DFT results

PbSnTe<sub>2</sub> (Pmc2<sub>1</sub>, no. 26)
functional: HSE06
computed min. direct gap: 0.98 eV

NiVN (P3m1, no. 156)
functional: r2SCAN
magnetization M: 0.2 μ_B/atom

VRh<sub>6</sub>GaH<sub>2</sub> (Fm-3m, no. 225)
functional: r2SCAN
formation energy per atom: -0.3 eV atom⁻¹

KMnNO<sub>4</sub> (R-3, no. 148)
functional: r²SCAN+U
formation energy per atom: -1.0 eV atom⁻¹

Cs<sub>3</sub>BiSe<sub>3</sub> (P2<sub>1</sub>3, no. 198)
functional: r²SCAN+rVV10
formation energy per atom: -1.2 eV atom⁻¹

Cs<sub>2</sub>AgSbF<sub>6</sub> (Fm-3m, no. 225)
functional: r2SCAN
mean atomic volume: 20 Å³/atom

CdAlIrS<sub>4</sub> (Imma, no. 74)
functional: PBE
computed min. direct gap: 1.26 eV

Li<sub>2</sub>CdPb (Fm-3m, no. 225)
functional: r2SCAN
crystal density: 7.05 g/cc
ΔE vs. competing phases: 3 meV per atom
cohesive energy E<sub>c</sub>: 2.06 eV atom⁻¹
DOS at E<sub>F</sub>: 0.30 per eV per atom

MnZnGe (P-62m, no. 189)
functional: r2SCAN
remark: the magnetic order is undecided
magnetization M: 0.5 μ_B/atom

Mn(OH)<sub>4</sub> (Pc, no. 7)
functional: r²SCAN+rVV10
computed min. direct gap: 1.84 eV

Cs2NaInH6 (Fm-3m), gap: G0W0, wavelength: 589, thickness: 500
functional: r²SCAN with independent particles and G0W0's gap, at long wavelengths
static refractive index in the independent-particle approximation: 1.82
static birefringence Δn (IPA): 0.000

Cs<sub>2</sub>HgSn<sub>2</sub> (P-42m, no. 111)
functional: HSE06
computed band gap: 0.0 eV

CsNO<sub>2</sub> (P3<sub>1</sub>21, no. 152)
functional: r²SCAN+rVV10
crystal density: 3.87 g/cc
cohesive energy E<sub>c</sub>: 3.87 eV atom⁻¹
lab value: CsNO2 (cubic, Pm-3m): density 3.5 g/cm³

KAgHgSe<sub>2</sub> (Cmc2<sub>1</sub>, no. 36)
functional: r²SCAN+rVV10
crystal density: 6.10 g/cc
cohesive energy E<sub>c</sub>: 2.65 eV atom⁻¹

spinel MgRh<sub>2</sub>O<sub>4</sub> (Fd-3m, no. 227)
functional: PBE
formation energy per atom: -1.3 eV atom⁻¹

cesium molybdenum bromide (CsMoBr3) (I4/mcm)
functional: r²SCAN+U+rVV10
formation energy per atom: -1.2 eV atom⁻¹

Gd<sub>7</sub>O<sub>3</sub>N<sub>5</sub> (R3m, no. 160)
functional: PBE
crystal density: 8.35 g/cc
cohesive energy E<sub>c</sub>: 6.14 eV atom⁻¹

KSnS<sub>2</sub> (C2/m, no. 12)
functional: r2SCAN
remark: the magnetic order is undecided
maximum local moment m<sub>max</sub>: 0.09 μB
μ_0M_s: 0.03 T
Fermi-level spin polarization magnitude: 61 %
energy gain of the FM state over the most stable alternative spin configuration: 1 meV per magnetic atom

zinc-blende KCl
functional: PBE
formation energy per atom: -1.9 eV atom⁻¹
lab value: KCl (cubic, Fm-3m): formation enthalpy -436.7 kJ/mol, or -2.263 eV/atom

MnF<sub>2</sub> (Pmn2<sub>1</sub>, no. 31)
functional: r²SCAN+U
maximum local moment m<sub>max</sub>: 4.29 μB
μ_0M_s: 0.00 T
energy gain of the FM state over the most stable alternative spin configuration: -11.6 meV per magnetic atom
lab value: MnF2 (P42/mnm): ordered moment 5.04 μB (for Mn, the spin part alone, by magnetic x-ray diffraction)

KH<sub>2</sub>AsO<sub>4</sub> (Cc, no. 9)
functional: r²SCAN+rVV10
magnetization M: 0.0 μ_B/atom

CeAu4In2 intermetallic (I4/mmm)
functional: PBE
crystal density: 12.78 g/cc
ΔE vs. competing phases: 25 meV per atom
cohesive energy E<sub>c</sub>: 3.46 eV atom⁻¹
DOS at E<sub>F</sub>: 1.52 per eV per atom

Cs<sub>2</sub>LiCr(CN)<sub>6</sub> (Fm-3m, no. 225)
functional: r2SCAN
crystal density: 2.56 g/cc
ΔE vs. competing phases: 159 meV per atom
cohesive energy E<sub>c</sub>: 5.30 eV atom⁻¹

half-Heusler MgNiBi (F-43m, no. 216)
functional: r2SCAN
mean atomic volume: 20 Å³/atom